{"formula": "GeSi₂N₄", "sg": "#6", "case": "at 15 GPa", "xc": "GFN1-xTB (tight binding)", "V/N [Å^3/atom]": 10.7}
{"formula": "GeSi2", "sg": "P-3m1", "case": "+3.6% biaxial strain in the (0001) plane", "xc": "DFT-PBE", "V/N [Å^3/atom]": 22.8}
{"formula": "fcc elemental iron", "experiment": "Young's modulus 120 GPa (austenite (fcc), 1185 K, dynamic technique), C11 154 GPa (fcc, 1428 K), C12 122 GPa (γ (fcc), single crystal, 1428 K, adiabatic, approximate), C44 77 GPa (fcc, 1428 K); Fe (Im-3m): shear modulus 81.6 GPa (293 K, soft); Fe (α, bcc, Im-3m): Poisson's ratio 0.28", "xc": "EAM (force field)", "remark": "not the ground state", "G_VRH [GPa]": 28.67, "VRH-averaged elastic modulus E [GPa]": 78.58, "c11 [GPa]": 105.6, "c12 [GPa]": 98.76, "c44 [GPa]": 80.00, "Poisson's ratio (Hill)": 0.370}
{"formula": "BiSbS₃", "sg": "#9", "xc": "DFT (LDA)", "computed VBM–CBM gap [eV]": 1.18}
{"formula": "B2 SiCo", "xc": "DFT-r2SCAN", "remark": "doubtful", "average Fermi velocity [10⁵ m/s]": 2.577}
{"formula": "PbSi₅C₆", "sg": "#156", "xc": "RPBE", "remark": "doubtful: it includes the strain energy of another functional's geometry", "formation energy per atom [eV atom⁻¹]": 0.23}
{"formula": "TaCu", "sg": "#123", "xc": "DFT-r2SCAN", "elastic Debye temperature θ_D [K]": 276.6}
{"formula": "PdNiSi", "sg": "#189", "case": "+4.5% uniaxial strain along [0001]", "xc": "DFT-PBE", "computed VBM–CBM gap [eV]": 0.00}
{"formula": "Zr₂InC MAX phase", "case": "-3% uniaxial strain along [0001], other dimensions held", "xc": "DFT-r2SCAN", "DOS within ~0.2 eV of E_F [states/eV per atom]": 0.277}
{"formula": "Li₄Mn₅Sb₃O₁₆", "sg": "#8", "xc": "PBE+U", "formation energy per atom [eV atom⁻¹]": -2.08}
{"formula": "FeNi₂Te₄", "sg": "#227", "xc": "MACE-MPA-0 (machine-learned potential)", "G_VRH [GPa]": 39.52, "VRH-averaged elastic modulus E [GPa]": 95.57, "c11 [GPa]": 116.6, "c12 [GPa]": 23.81, "c44 [GPa]": 35.51}
{"formula": "InGaAs2", "sg": "Amm2", "xc": "r2SCAN+rVV10", "G_VRH [GPa]": 36.26, "VRH-averaged elastic modulus E [GPa]": 91.97, "Poisson's ratio (Hill)": 0.268, "empirically estimated Vickers hardness [GPa]": 5.476, "longitudinal wave velocity of the polycrystalline aggregate [km s⁻¹]": 4.557}
{"formula": "ordered PbS₀.₅Se₀.₅", "sg": "#166", "xc": "DFT-PBE", "V/N [Å^3/atom]": 28.4}
{"formula": "BeCd₂HgTe₄", "sg": "#25", "xc": "MACE-MPA-0+D3(BJ) (machine-learned potential)", "wavenumber of the lowest-lying optical phonon at the Brillouin zone centre (negative if imaginary) [cm^-1]": 19.02}
{"formula": "BiSbTe₃", "sg": "#71", "xc": "DFT-PBEsol", "DOS within ~0.2 eV of E_F [states/eV per atom]": 0.632}
{"formula": "SrFe2P4O14", "sg": "P-1", "case": "+3% biaxial strain in the (001) plane", "xc": "vdW-DF-cx", "remark": "not the ground state", "highest spin magnetic moment among all atomic sites [μ_B]": 4.092}
{"formula": "SrCaRu₂O₆", "sg": "#44", "case": "-1.5% uniaxial strain along [100]", "xc": "DFT-r2SCAN", "V/N [Å^3/atom]": 11.8}
{"formula": "wurtzite cadmium(II) telluride", "experiment": "CdTe (F-43m): volume 34.01 Å³/atom (diffraction)", "xc": "DFT-r2SCAN", "V/N [Å^3/atom]": 35.0}
{"formula": "TiGeO₄", "sg": "#216", "xc": "PBE0", "computed minimum vertical band gap [eV]": 6.678}
{"formula": "RbLaF₄", "sg": "#166", "case": "+0.8% biaxial strain in the (0001) plane", "xc": "DFT-r2SCAN", "computed minimum vertical band gap [eV]": 7.438}
{"formula": "Pb₂AlNbO₆", "sg": "#123", "xc": "WC", "computed minimum vertical band gap [eV]": 0.907}
{"formula": "InGaSnO₅", "sg": "#10", "case": "-1.5% biaxial strain in the (001) plane", "xc": "PET-MAD-S 1.6 (machine-learned potential)", "V/N [Å^3/atom]": 12.6}
{"formula": "LiBiSn₂O₆", "sg": "#123", "xc": "DFT-PBE", "remark": "doubtful", "unit cell dimension c [Å]": 8.185}
{"formula": "WReSSe₃", "sg": "#156", "case": "at 4 GPa", "xc": "PBE+D3(BJ)", "length of lattice vector a [Å]": 3.193, "unit cell dimension c [Å]": 12.15, "ρ [g/cm^3]": 9.896, "mean nearest-neighbour distance [Å]": 2.471, "minimum first-shell coordination distance d_min of Se [Å]": 2.516, "longest Se–neighbour distance in the first coordination sphere [Å]": 2.557}